DFT results

When tetragonal Zn₃P₂ (+3% biaxial strain in the (100) plane, other dimensions held) is calculated with PET-OMat-S (machine-learned potential), the energy relative to the unstrained structure is 14.47 meV/atom and the mean biaxial stress (tension positive) is 3.875 GPa.
In experiments on unstrained SiC (P63mc), the volume is 10.34 Å³/atom (diffraction). We ran EDIP (force field) on 2H-SiC (space group P63mc) (+3% biaxial strain in the (0001) plane) and found that its cell volume per atom is 10.8 Å³ per atom.
We ran r²SCAN on Si₂CGe (space group R3m) and found that its DOS within ~0.2 eV of EF is 0.065 states/eV per atom.
We ran GFN1-xTB (tight binding) on AlB₃N₄ (space group Imm2) (remark: doubtful: it relaxed to a cell whose proportions differ from the given one's by over 8%) and found that its effective mass of electrons is 1.22 m0.
When BaCaTiO4 (space group I4mm) is calculated with GGA-PBEsol, the calculated E_gap is 1.77 eV.
When Ga2PAs (space group P3m1) is calculated with SevenNet-l3i5 (machine-learned potential), the cell volume per atom is 22.2 Å³ per atom.
We ran GGA-PBEsol on Mg₂Co₃O₅ (space group I4̄m2) and found that its mass density is 4.567 g/cm³, its average nearest-neighbor distance is 1.924 Å, its lattice constant a is 3.197 Å, its c-axis length is 21.73 Å and its average distance from the Co site to its 4 nearest neighbors is 1.911 Å.
Experimentally, MgO (Fm-3m) has a bulk modulus of 160 GPa (cubic). We ran GGA-PBE on MgO and found that its incompressibility is 152 GPa.
When Nb₃VO₈ (space group Cmmm) is calculated with GGA-PBEsol (remark: not the ground state; doubtful), the ΔEf is -2.59 eV per atom.
When Pd₂NiGe₂Si (space group P4̄m2) (-3.6% biaxial strain in the (001) plane) is calculated with GGA-PBEsol, the out-of-plane strain ε⊥ for the (001) orientation is 4.259 %.
We ran GGA-PBE on HfSnSi₂O₈ (space group I4̄m2) and found that its calculated E_gap is 2.63 eV.
As measured, CdSiP2 (chalcopyrite, I-42d) has a density of 4 g/cm³. We ran rVV10 on CdSiP₂ (space group P3m1) and found that its mass density is 3.735 g/cm³, its average nearest-neighbor distance is 2.325 Å, its lattice constant a is 3.937 Å, its c-axis length is 6.706 Å and its average distance from the Cd site to its 3 nearest neighbors is 2.498 Å.
We ran LDA on Fe₂RuPd (space group P4/mmm) (remark: not the ground state; doubtful: it includes the strain energy of another functional's geometry) and found that its ΔEf is 0.15 eV per atom.
When Ta₂Mo₂CN₃ (space group P4/mmm) (at 8 GPa) is calculated with MS2 (remark: doubtful), the DOS within ~0.2 eV of EF is 0.572 states/eV per atom.
We ran LDA on WMoO₄ (space group P6̄m2) (-0.5% uniaxial strain along [1-100]) and found that its frequency of the lowest Γ-point optical mode (negative values denote imaginary frequencies) is 31.77 cm^-1.
In experiments on Sr2SnS4 (Ama2), a = 9.977, b = 10.311, c = 7.243 Å (diffraction, on the paper's own axes). In experiments on unstrained Sr2SnS4 (orthorhombic), the density is 3.66 g/cm³ (alternative orthorhombic cell, X-ray density). When Sr2SnS4 (space group Ama2) (+2% uniaxial strain along [100]) is calculated with r²SCAN, the lattice constant a is 10.25 Å, the b-axis length is 10.36 Å, the c-axis length is 7.265 Å, the mass density is 3.636 g/cm³, the average nearest-neighbor distance is 2.551 Å and the shortest S–neighbor distance in the first coordination shell is 2.392 Å.
We ran GGA-PBE on rock-salt HgTe and found that its DOS within ~0.2 eV of EF is 0.569 states/eV per atom and its avg. Fermi velocity vF is 8.463 10⁵ m/s.
When LiCu4PAs2 (space group P4/mmm) is calculated with PET-OMAD-S (machine-learned potential), the ΔEf is -0.01 eV per atom.
When In₄SbAs₃ (space group P4̄3m) is calculated with GGA-PBE, the mass density is 5.336 g/cm³, the average nearest-neighbor distance is 2.717 Å, the lattice constant a is 6.306 Å and the average distance from the In site to its 4 nearest neighbors is 2.732 Å.
When Sn₄S₅Se₃ (space group Cm) (Cm order with 54% unlike pairs) is calculated with PBEsol0 (remark: doubtful: it includes the strain energy of another functional's geometry), the configurational energy relative to the ordered Cm structure containing 33% unlike pairs is -3.912 meV/atom.
We ran r²SCAN on Bi₂FeGaO₆ (space group R3) (remark: doubtful: it includes the strain energy of another functional's geometry) and found that its ΔEf is -1.60 eV per atom.
We ran HSE on HfZrO₄ (space group Pc) and found that its calculated E_gap is 5.61 eV.
We ran GGA-PBEsol on NiCuIn2 (space group P2/m) and found that its calculated E_gap is 0.00 eV.
When GaInSb₂ (space group F4̄3m) is calculated with HSE03 (remark: doubtful: it includes the strain energy of another functional's geometry), the E − E(P4̄m2 ordering) is 6.998 meV/atom.
We ran PBE+SOC on AlCNi3 (space group Pm-3m) and found that its DOS within ~0.2 eV of EF is 0.434 states/eV per atom.
We ran LDA on Ti2SeS (space group Pmm2) and found that its lattice constant a is 3.245 Å, its b-axis length is 3.272 Å, its c-axis length is 5.680 Å, its mass density is 5.693 g/cm³, its average nearest-neighbor distance is 2.465 Å and its shortest S–neighbor distance in the first coordination shell is 2.437 Å.
When PbZnSe₂ (space group P6̄m2) (at 1 GPa) is calculated with LDA, the cell volume per atom is 27.9 Å³ per atom.
We ran RPBE on YNbO₄ (space group P4/nbm) (remark: doubtful: it includes the strain energy of another functional's geometry) and found that its ΔEf is -2.99 eV per atom.
We ran HSE on GaBAs₂ (space group R3m) and found that its calculated E_gap is 1.03 eV.
When TiSiO₄ (space group Cmmm) (+4.5% uniaxial strain along [001], other dimensions held) is calculated with rigid-ion Morse (force field), the energy relative to the unstrained structure is 25.31 meV/atom and the σ_uniaxial (tensile > 0) is 17.86 GPa.
When Cu₆PAs (space group P4/mmm) is calculated with GGA-PBEsol, the ΔEf is -0.01 eV per atom.
When Fe₃Ni₃AlSb (space group Amm2) (-1.5% biaxial strain in the (001) plane) is calculated with GGA-PBEsol, the total magnetic moment per atom is 0.77 μ_B/atom.